Simulation summary

When orthorhombic ordered Hf$_{0.5}$Ti$_{0.5}$F$_{4}$ (Amm2, orthorhombic) is calculated with rev-vdW-DF2, the net spin moment is 0.00 μB/atom.
When tetragonal Zr$_{2}$Cd (I4/mmm, tetragonal) is calculated with PBEsol, the intrinsic resistivity at 300 K is 28.3 micro-ohm cm.
When orthorhombic KMn$_{2}$SbSe (Cmcm, orthorhombic) is calculated with r²SCAN+rVV10, the ΔE$_{f}$ is -0.77 eV/atom.
We ran r²SCAN, from the optical spectrum on half-Heusler MgCuSb and found that its free-carrier plasma energy is 2.20 eV.
We ran r2SCAN on orthorhombic Rb$_{2}$SiO$_{3}$ (Cmcm, orthorhombic) and found that its cell volume per atom is 18.4 Å³ per atom. Experiment gives Rb2SiO3 (P21/c) a volume of 19.01 Å³/atom (diffraction).
We ran r²SCAN, from the optical spectrum on tetragonal Li$_{2}$HgAl (P4/mmm, tetragonal) and found that its free-carrier plasma energy is 8.05 eV.
When cubic ReBe$_{4}$Si (F$\bar{4}$3m, cubic) is calculated with r2SCAN, the ΔE$_{f}$ is -0.18 eV/atom.
When monoclinic SbS$_{2}$ (C2/m, monoclinic) is calculated with HSE06, the theoretical E$_{g}$ (direct) is 1.35 eV.
We ran r²SCAN+rVV10 on orthorhombic NaCaAs (Pnma, orthorhombic) and found that its low-frequency dielectric constant is 16.0.
When trigonal Pb$_{5}$Bi$_{2}$S$_{8}$ (P$\bar{3}$m1, trigonal) is calculated with r²SCAN+rVV10, the electron density-of-states effective mass is 0.48 m0, the m*$_{e}$ along the lightest axis is 0.22 m0, the energy separation to the next conduction band at the CBM is 0.23 eV, the hole density-of-states effective mass is 0.91 m0, the smallest principal effective mass of holes is 0.44 m0 and the largest principal effective mass of holes is 49.59 m0.
When cubic Ta$_{3}$N$_{4}$ (Pm$\bar{3}$m, cubic) (wavelength: 633, thickness: 20) is calculated with PBE, for the best-conducting or the mean polarisation, the E$_{pl}$ of the lowest plasmon mode (best-conducting or average polarization) is 1.89 eV.
We ran HSE06 on Sr(N3)2 (I4/mmm) and found that its theoretical band gap is 4.13 eV.
When orthorhombic RbSn$_{2}$F$_{5}$ (Imm2, orthorhombic) is calculated with r²SCAN+rVV10, the net spin moment is 0.00 μB/atom.
When cubic TlBa$_{2}$VO$_{6}$ (Fm$\bar{3}$m, cubic) is calculated with r2SCAN, the cell volume per atom is 14.0 Å³ per atom.
We ran r2SCAN on RuP8 (C2/m) and found that its cell volume per atom is 16.8 Å³ per atom.
We ran r2SCAN on skutterudite NiSb$_{3}$ and found that its ΔE$_{f}$ is -0.13 eV/atom.